## beta-LiAl (Fd-3m)
AM05 results
C44: 61.27 GPa
VRH Poisson's ratio: 0.209
longitudinal sound speed in the polycrystalline material: 7.727 km s⁻¹
polycrystalline transverse sound velocity: 4.685 km s⁻¹
θD^el: 613.8 K

## FeCoB2 (Pmn21), +3% uniaxial strain along [010]
CHGNet 0.3.0 (machine-learned potential) results
volume per atom: 8 Å³ per atom

## orthorhombic Li2ZnSnS4 (Pmn21)
DFT-PBE results
volume per atom: 22 Å³ per atom

## L10 AuCu (P4/mmm)
DFT-PBEsol results
wavenumber of the lowest-lying optical phonon at the Brillouin zone centre (negative if imaginary): 162.3 cm⁻¹

## monoclinic ordered Ge0.1875Si0.8125 (Cm)
PBE0@PBE results
calculated lowest direct band-gap energy E_dir: 1.787 eV

## ordered Bi2S0.5Se1.5Te, 2D slab
PBE0@PBE results
calculated band gap Eg: 1.9 eV

## RhNiCu (I4mm), +1% biaxial strain in the (001) plane
DFT-PBE results
unit-cell parameter a: 2.676 angstrom
lattice constant c: 10.50 angstrom
calculated density: 9.942 g/cm^3
mean nearest-neighbour (NN) spacing: 2.536 angstrom
shortest bond length from Rh to its first coordination sphere: 2.556 angstrom
first-shell Rh bond distance (max.): 2.676 angstrom

## orthorhombic W2MoSi6 (C222), uniaxial strain ∥ [001]: -1%
r²SCAN+rVV10 results
volume per atom: 13 Å³ per atom

## chalcopyrite CuInS2
DFT (r2SCAN) results
volume per atom: 21 Å³ per atom
observed: volume = 21.04 Å³/atom (diffraction)

## CdC6 (P6/mmm), at 4.5 GPa
DFT-PBE results
volume per atom: 14 Å³ per atom

## tetragonal ordered SrHf0.5Ti0.5O3 (I4/m), -1.5% biaxial strain parallel to (001)
DFT-PBEsol results
strain along the (001) plane normal: 0.962 %

## hexagonal MnS (P63/mmc), under 6 GPa
DFT (LDA) results
magnetization M: 0.0 Bohr magnetons per atom